| Crystal | Space group | Case | lab value | Method | Remark | Result |
|---|---|---|---|---|---|---|
| tetragonal Hf5Mn4Co | P4/mmm | lattice fixed to that of Hf5Ru4Co | - | BLYP | - | net magnetic moment 0.17 μB/atom |
| orthorhombic LuScMn4C4 | F222 | (001) in-plane biaxial strain of +3.6%, no out-of-plane cell relaxation | - | HSE06 | - | calculated band gap 0.00 eV |
| triclinic C6H5FN2 | P-1 | - | - | HISS | doubtful | mean electron effective mass 4.35 m_e |
| rhombohedral W4SO7 | R3 | - | - | r2SCAN | - | volume 11.0 Å³/atom |
| monoclinic C4H9NO4Se | Pc | 1.5 GPa | - | r2SCAN+D3(BJ) | - | volume 9.0 Å³/atom |
| trigonal PtCu5Co4 | P3m1 | - | - | MACE-MPA-0 (machine-learned potential) | without LO-TO splitting | highest zone-center phonon frequency 236 cm-1 |
| orthorhombic ordered Sn0.5Si0.5C | Pmm2 | - | - | r2SCAN | - | formation energy 0.76 eV/atom |
| monoclinic Ti4N3SO | Cm | (001) in-plane biaxial strain of +1.6%, no out-of-plane cell relaxation | - | r2SCAN | - | mean distance to the nearest neighbour 2.063 Å; shortest distance from N to its first shell of neighbours 1.987 Å; longest distance from N to its first shell of neighbours 2.251 Å |
| AgGaS2 | P-4m2 | on the lattice of AgGaSe2 | unstrained AgGaS2 (I-42d): band gap 2.73 eV | HSE06 | - | calculated smallest direct gap 1.388 eV |
| rhombohedral ordered ErTe0.5S0.5 | R-3m | - | - | HSE06 | - | net magnetic moment 1.50 μB/atom |
| trigonal bismuth(III) selenide | P31c | (10-10) biaxial strain, ε = +1% | unstrained Bi2Se3 (R-3m): volume 28.38 Å³/atom (diffraction) | PET-MAD-S 1.6 (machine-learned potential) | - | volume 31.4 Å³/atom |
| trigonal Rb2NaCoH6 | P-3m1 | - | - | HSE06 | - | calculated band gap 4.20 eV |